Computed values

| compound | symmetry | case | theory | result | observed |
|---|---|---|---|---|---|
| monoclinic barium metatantalate (BaTa2O6) | C2/m | - | v2-sregTM | electron effective mass m* 1.11 mₑ | - |
| Ba4BiO6 | R-3c | -2.4% biaxial strain in the (10-10) plane | HSE | average volume per atom 19 Å³/atom | - |
| hexagonal Mg2LaZnP3 | P63/mmc | - | HSE | electron effective mass m* 0.43 mₑ | - |
| trigonal BaInAlF6 | P312 | - | HSE | theoretical smallest direct gap 5.107 eV | - |
| orthorhombic CsAg2Br3 | Cmcm | - | SevenNet-0 (machine-learned potential) | VRH shear modulus G 3.63 GPa; Young's modulus (Voigt–Reuss–Hill average) 9.55 GPa; Poisson's ratio (Voigt–Reuss–Hill average) 0.316; polycrystalline P-wave velocity 1.768 km s⁻¹; isotropic aggregate V_S 0.917 km s⁻¹; θ_D from elastic constants 91.12 K | - |
| monoclinic Li4SiGeS6 | Cm | under biaxial strain of -1.5% in the (001) plane | HSE | a 6.633 angstrom; unit-cell edge length b 11.27 angstrom; lattice parameter c 6.784 angstrom; crystal density 2.308 g cm⁻³; mean nearest-neighbor separation 2.206 angstrom; minimum first-shell distance around S 2.064 angstrom | - |
| tetragonal ordered ZnSe0.8Te0.2 | I4/mmm | - | MACE-MPA-0 (machine-learned potential) | heat of formation -0.4 eV/atom | - |
| NdAlSi2 | P-3m1 | +2.4% biaxial strain in the (0001) plane, other dimensions held | GAM | net magnetization 1.0 μ_B/atom | - |
| orthorhombic Pt3Fe2Co | Pmm2 | - | TM | density of states within about 0.2 eV of the Fermi energy 0.741 states/eV per atom; spin polarisation near the Fermi level -56.78 %; maximum local spin moment 2.846 Bohr magnetons | - |
| rhombohedral Mn2MoN | R3m | - | HSE | density of states within about 0.2 eV of the Fermi energy 0.407 states/eV per atom; spin polarisation near the Fermi level 4.44 %; maximum local spin moment 2.997 Bohr magnetons | - |
| rhombohedral MgPb3S3Se | R3m | under biaxial strain of +4.5% in the (0001) plane | r²SCAN | optical transition energy (median) 3.563 eV; E_strain 26.31 meV per atom; mean biaxial stress (tension positive) 3.621 GPa | - |
| orthorhombic Ga6AlNSb6 | Imm2 | - | r²SCAN | heat of formation -0.2 eV/atom | - |
| pilsenite (Bi4Te3) | - | - | DFT-LDA | average volume per atom 33 Å³/atom | volume 34.22 Å³/atom (diffraction) |
| rhombohedral copper metasilicate (CuSiO3) | R3c | - | r²SCAN | maximum local spin moment 0.635 Bohr magnetons | - |
| pyrite-type ruthenium dioxide | - | - | WC | density of states within about 0.4 eV of the Fermi energy 0.569 states/eV per atom | - |
| trigonal Ni2AuTe6 | P-31m | - | r²SCAN | crystal density 8.194 g cm⁻³; mean nearest-neighbor separation 2.626 angstrom; a 6.899 angstrom; lattice parameter c 5.309 angstrom; avg. NN distance at the Ni site (6 neighbors) 2.603 angstrom | - |